crystal  symmetry  system  functional  remark  vacuum work function [eV]  measured
NiAs-type chromium monoantimonide  -  (101̄0) surface, 3.5 Å film  DFT-PBE  -  4.78  -
TaTiSi₂  -  (010) slab, about 10 Å thick (on the ordered crystal's own axes)  DFT-HSE06  doubtful: this k-mesh is coarse for a metal  4.14  -
CoAgSn₂  Pmn2₁, #31  (100) surface, 7.8 Å film  DFT-PBE  -  4.01  -
hcp nickel  P6₃/mmc, #194  (101̄0) surface, 4.3 Å film  DFT (LDA)  -  5.23  Ni (phase not stated): work function 5.22 eV (one particular crystal face)
WSiC₂  P6₃mc, #186  (112̄0) surface, 7.8 Å film  DFT-PBEsol  -  4.75  -
Ta₂TiC₃  C2/m, #12  (100) surface, 6.6 Å film  DFT-PBEsol  -  3.61  -
1T-tantalum disulphide  P3̄m1, #164  nanosheet, 2 layers  DFT-PBE  -  5.13  TaS2 (P-3m1): work function 5.2 eV
CoPd  -  (112̄0) slab, about 8 Å thick  DFT-PBE  -  4.63  -
B32 LiZn  -  (111) surface, 14.0 Å film  DFT-PBE  -  2.82  -
MnP-type PdSi  Pnma  (100) surface, 8.4 Å film  DFT-PBEsol  -  4.77  -
orthorhombic NiGe  Pnma  (100) surface, 5.4 Å film  DFT-r2SCAN  -  4.61  -
Th2SiGe  Pmc21  (010) surface, 5.9 Å film  DFT-r2SCAN  -  3.14  -
AuIn₂  P4/nmm, #129  (100) surface, 5.3 Å film  r²SCAN+rVV10  -  4.19  -
NbPS  Immm  (001) surface, 17.8 Å film  DFT-PBE  -  5.20  -
L10 TiGa  -  (110) surface, 3.9 Å film  revPBE  -  3.58  -
AuPt  P4/mmm, #123  (110) surface, 7.9 Å film  AM05  -  5.53  -
alpha-titanous chloride  R3̄, #148  nanosheet, 2 layers  DFT (LDA)  -  5.38  -
copper disulphide (CuS₂)  Pa3̄, #205  (001) surface, 8.6 Å film  PBE+D3  -  5.05  -
iron diiodide (FeI₂)  P3̄m1, #164  nanosheet, 2 layers  DFT-PBEsol  -  4.81  -
Ti4C3N  R-3m  (11-20) surface, 4.5 Å film  DFT-PBEsol  -  3.95  -
Ru₂Cu₃Al₅  C2/m, #12  (110) surface, 11.9 Å film  BLYP  -  3.93  -
orthorhombic tungsten diphosphide  -  (010) surface, 5.6 Å film  DFT-PBE  -  5.07  -
Zr₃RuW₂Si₃  -  (010) slab, about 12 Å thick ({10-10} on the underlying hexagonal axes)  DFT-HSE06  doubtful: this k-mesh is coarse for a metal  3.93  -
PtPdSi₂  Pmc2₁, #26  (010) surface, 6.0 Å film  DFT-PBEsol  -  4.94  -
NiAs-type platinum monobismuthide  -  (112̄0) surface, 6.5 Å film  DFT-PBE  -  4.35  -
Ta₄MoS₁₀  Cm, #8  nanosheet, 1 layer  DFT (LDA)  -  6.08  -
Au₃In  Pmmn, #59  (100) surface, 9.4 Å film  DFT (LDA)  -  5.19  -
anti-rutile dititanium nitride  -  (001) surface, 6.1 Å film  DFT-PBEsol  -  2.65  -
TiP  P63/mmc  (11-20) surface, 8.6 Å film  DFT (LDA)  -  4.51  -
Ni₃Fe  -  (111) slab, about 8 Å thick, with Co for the outermost Ni  DFT-PBEsol  -  5.18  -
1T-titanium(IV) telluride  P3̄m1, #164  nanosheet, 4 layers  r²SCAN+rVV10  -  4.96  TiTe2 (1T-CdI2 type, P-3m1): work function 5.5 eV ((001) face, very-low-energy electron diffraction)
LuNi₂Ge₂  I4/mmm, #139  (100) surface, 4.0 Å film  DFT-r2SCAN  -  4.57  -